First-principles data

hexagonal SnGe2C (space group P-6m2, No. 187) by PET-OMAD-S (machine-learned potential) -> Hill shear modulus 53.52 GPa, Hill-averaged Young's modulus 133.4 GPa, second-order elastic constant C11 158.7 GPa, second-order elastic constant C12 59.24 GPa, second-order elastic constant C13 36.41 GPa, second-order elastic constant C33 210.3 GPa
hexagonal ScRe6Ge6 (space group P6/mmm, No. 191) by MACE-MPA-0 (machine-learned potential) -> Hill shear modulus 53.38 GPa, Hill-averaged Young's modulus 147.7 GPa, second-order elastic constant C11 299.4 GPa, second-order elastic constant C12 191.0 GPa, second-order elastic constant C13 128.7 GPa, second-order elastic constant C33 397.7 GPa
tetragonal Al4Sb3Bi (space group P-4m2, No. 115), on the lattice of Ga4Sb3Bi by PBE -> Hill shear modulus 27.31 GPa, Hill-averaged Young's modulus 68.68 GPa, second-order elastic constant C11 88.45 GPa, second-order elastic constant C12 19.06 GPa, second-order elastic constant C13 34.78 GPa
tetragonal WCo7 (space group P4/mmm, No. 123) by SevenNet-l3i5 (machine-learned potential) -> Hill shear modulus 94.56 GPa, Hill-averaged Young's modulus 247.3 GPa, second-order elastic constant C11 282.8 GPa, second-order elastic constant C12 179.0 GPa, second-order elastic constant C13 184.1 GPa, second-order elastic constant C33 270.3 GPa
monoclinic In3B3P4As2 (space group Cm, No. 8) by PET-OMAD-S (machine-learned potential) -> Hill shear modulus 42.93 GPa, Hill-averaged Young's modulus 109.3 GPa
monoclinic Pt3PdGeSi3 (space group Pm, No. 6) by PET-MAD-S 1.6 (machine-learned potential) -> Hill shear modulus 60.27 GPa, Hill-averaged Young's modulus 160.3 GPa, ν_H 0.330, v_L (polycrystal) 4.552 km/s, isotropic aggregate V_S 2.294 km/s, θ_D from the mean sound velocity 308.0 K
trigonal Cd5HgS2Se4 (space group P3m1, No. 156) by PET-OMat-S (machine-learned potential) -> Hill shear modulus 15.45 GPa, Hill-averaged Young's modulus 41.71 GPa, second-order elastic constant C11 67.66 GPa, second-order elastic constant C12 38.40 GPa, second-order elastic constant C13 32.54 GPa, second-order elastic constant C33 75.56 GPa
orthorhombic Ca2CuGe (space group Amm2, No. 38) by PET-OMat-S (machine-learned potential) -> Hill shear modulus 19.79 GPa, Hill-averaged Young's modulus 51.15 GPa, ν_H 0.292, v_L (polycrystal) 4.327 km/s, isotropic aggregate V_S 2.345 km/s, θ_D from the mean sound velocity 266.6 K
Ge4SSeTe2 (space group C2/m) by MACE-MPA-0 (machine-learned potential) -> Hill shear modulus 32.54 GPa, Hill-averaged Young's modulus 81.82 GPa
GaAlAs2 (space group Pmc21) by PET-OMat-S (machine-learned potential) -> Hill shear modulus 39.35 GPa, Hill-averaged Young's modulus 97.79 GPa
B1 hafnium(IV) carbide, at 3 GPa by PET-OMAD-S (machine-learned potential) -> Hill shear modulus 166.4 GPa, Hill-averaged Young's modulus 406.0 GPa, second-order elastic constant C11 544.2 GPa, second-order elastic constant C12 90.76 GPa, second-order elastic constant C44 135.0 GPa, ν_H 0.220; vs experiment: HfC (B1 NaCl, Fm-3m) at ambient pressure: C11 = 500 GPa (298 K), C12 = 114 GPa (298 K); HfC (Fm-3m) at ambient pressure: Young's modulus = 461 GPa (room-temperature experiment of Brown et al. 1966), C44 = 180 GPa; HfC (cubic, Fm-3m) at ambient pressure: Poisson's ratio = 0.18; HfC (rock salt, Fm-3m) at ambient pressure: shear modulus = 179 GPa
tetragonal Rb2SnPbI6 (space group P4/mmm, No. 123) by PBEsol -> Hill shear modulus 7.44 GPa, Hill-averaged Young's modulus 19.57 GPa, second-order elastic constant C11 27.82 GPa, second-order elastic constant C12 21.16 GPa, second-order elastic constant C13 4.42 GPa, second-order elastic constant C33 44.11 GPa
tetragonal Sn2Si3Ge5 (space group I-4m2, No. 119) by PET-MAD-S 1.6 (machine-learned potential) -> Hill shear modulus 35.83 GPa, Hill-averaged Young's modulus 90.85 GPa, second-order elastic constant C11 119.0 GPa, second-order elastic constant C12 30.88 GPa, second-order elastic constant C13 46.63 GPa, second-order elastic constant C33 100.8 GPa
CaMnCo10 (space group P6/mmm) by PET-OMat-S (machine-learned potential) -> Hill shear modulus 52.54 GPa, Hill-averaged Young's modulus 139.2 GPa, second-order elastic constant C11 189.7 GPa, second-order elastic constant C12 93.42 GPa, second-order elastic constant C13 93.36 GPa, second-order elastic constant C33 265.4 GPa
SiGe (space group P-3m1) by PET-MAD-S 1.6 (machine-learned potential) -> Hill shear modulus 49.30 GPa, Hill-averaged Young's modulus 121.8 GPa, second-order elastic constant C11 148.1 GPa, second-order elastic constant C12 50.13 GPa, second-order elastic constant C13 29.79 GPa, second-order elastic constant C33 175.2 GPa
HfSnSi2O8 (space group I-4m2) by MACE-MPA-0 (machine-learned potential) -> Hill shear modulus 90.91 GPa, Hill-averaged Young's modulus 237.6 GPa, second-order elastic constant C11 361.5 GPa, second-order elastic constant C12 69.31 GPa, second-order elastic constant C13 143.5 GPa, second-order elastic constant C33 444.5 GPa